Calculations on CH7N9 (P21/c) with r2SCAN+rVV10 yield a mean atomic volume of 9.1 Å3/atom. Measurements on CH7N9 (P21/c) find a volume of 9.61 Å³/atom (150 K, diffraction).